DFT results

DFT-PBEsol predicts that rhombohedral In3Ga2P4Sb (space group R3m) has a ΔE_f of -0.17 eV per atom. evGW@r2SCAN gives B1 PbSe a theoretical bandgap of 0.84 eV. In experiments on PbSe (Fm-3m), the band gap is 0.26 eV (295 K, optical absorption edge). DFT-PBEsol predicts that monoclinic Ti4Rh3Au5 (space group C2/m) has an aggregate compressional wave velocity V_P of 4.554 km/s, a speed of sound (shear waves, polycrystal) of 2.211 km/s and a θ_D^el of 296.8 K. DFT-PBEsol predicts that tetragonal Ti2Au3 (space group P4/nmm) has a ΔE_f of -0.48 eV per atom. PET-OMAD-S (machine-learned potential) predicts that rock-salt HfN (shear strain of +5.4% between the [001] and [110] directions) has a strain energy of 11.68 meV per atom and a shear stress of 5.613 GPa. DFT-r2SCAN predicts that monoclinic Cd3In3P3Se2S (space group Cm) (under an applied pressure of 0.5 GPa) has a softest optical mode frequency at q = 0 (negative if unstable) of 43.73 cm⁻¹. SCAN+rVV10 predicts that tetragonal Pb4S2SeTe (space group P4mm) has an average volume per atom of 29.2 A^3/atom. DFT-r2SCAN gives trigonal GaAl5PAs5 (space group P3m1) (remark: without LO-TO splitting) a maximum zone-center phonon frequency (no LO-TO splitting) of 443 cm⁻¹. PET-OMat-S (machine-learned potential) predicts that tetragonal ZnGa2SnAs4 (space group I-42m) has an average volume per atom of 25.1 A^3/atom. DFT-r2SCAN predicts that Cs2AcLaSe4 (space group P2/m) has a ΔE_f of -2.10 eV per atom. rVV10 predicts that trigonal Hf2SSe2Te (space group P3m1) (remark: without LO-TO splitting) has a maximum zone-center phonon frequency (no LO-TO splitting) of 281 cm⁻¹. HSEsol gives tetragonal Ti2NbMoN2 (space group P4mm) an average volume per atom of 11.9 A^3/atom. DFT-r2SCAN predicts that ScIn3 (space group I4/mmm) (on the lattice of YIn3) has a phonon resistivity ρ_ph perpendicular to c at T = 300 K of 22.17 μΩ-cm, a phonon-limited resistivity along the c axis at 300 K of 19.61 μΩ-cm, a λ_ep of 0.579 and a conduction-electron mean free path at 300 K of 5.609 nm. MS-B86bl predicts that tetragonal YTiInAl (space group P4mm) (remark: not the ground state) has an average volume per atom of 21.6 A^3/atom. PET-OMat-S (machine-learned potential) predicts that orthorhombic ordered Na0.8Li0.2I (space group Immm) has a shear modulus (VRH average) of 8.67 GPa, a VRH Young's modulus of 21.97 GPa, a ν_H of 0.267, an aggregate compressional wave velocity V_P of 2.734 km/s, a speed of sound (shear waves, polycrystal) of 1.542 km/s and a θ_D^el of 158.6 K. PET-OMat-S (machine-learned potential) gives orthorhombic Pd3PtAu2In6 (space group Immm) a ΔE_f of -0.35 eV per atom. r2SCAN+D3(BJ) gives MgAl2SiO6 (space group R-3) a total (electronic + ionic) dielectric constant of 9.3. BEEF-vdW predicts that Zr5VAu2 (space group P-4m2) (remark: not the ground state) has a theoretical bandgap of 0.00 eV. AFQMC gives triclinic AlSCl (space group P-1) an energy of cohesion of 4.181 eV per atom. DFT-PBEsol predicts that V2Cr3 (space group I4/mmm) (+1% biaxial strain in the (110) plane, other dimensions held) has a softest optical mode frequency at q = 0 (negative if unstable) of 131.3 cm⁻¹. PET-MAD-S 1.6+D3(BJ) (machine-learned potential) predicts that layered LiCoO2 (space group R-3m) (uniaxial strain ∥ [1-100]: +3.6%) has an average volume per atom of 8.0 A^3/atom. In the lab, unstrained LiCoO2 (R-3m) shows a volume of 8.04 Å³/atom (298 K, diffraction). DFT (LDA) gives tetragonal HfRu2B2 (space group I4/mmm) (under an applied pressure of 8 GPa) a DOS near E_F (about ±0.2 eV) of 0.572 states/eV per atom. vdW-DF-cx gives tetragonal ZrTiGe (space group P4/nmm) a theoretical bandgap of 0.00 eV. HISS predicts that B2 PdAl (space group Pm-3m) (+2.4% biaxial strain in the (001) plane) (remark: doubtful: the k-mesh, or the interpolation on it, may be too coarse) has a strain energy of 11.44 meV per atom and an average in-plane stress (tensile positive) of 4.953 GPa.